Q: What does HSE give for CrAlH6 (R-3) (remark: without LO-TO splitting)?
A: The top optical phonon is 2040 cm⁻¹.

Task: estimate the HISS result for Sc2TiGaC (P4/mmm) (remark: without LO-TO splitting).
Answer: top optical phonon 648 cm⁻¹

Q: What does PET-MAD-S 1.6+D3(BJ) (machine-learned potential) give for β-V2O5 (-1.2% [100] uniaxial strain) (remark: without LO-TO splitting)?
A: The top optical phonon is 1058 cm⁻¹.
Experimentally, unstrained V2O5 (P21/m) has a highest zone-centre phonon of 1017 cm⁻¹ (powder, Raman spectroscopy).

Task: estimate the PET-OMAD-S (machine-learned potential) result for Ag3NbSe3Te (R3m) (remark: without LO-TO splitting).
Answer: top optical phonon 280 cm⁻¹